How well do first-principles methods describe Na3Li3Sc2F12 (Ia-3d)?

Volume
- calculated, r²SCAN: 12.16 Å³/atom
- lab: 12.52 Å³/atom (diffraction)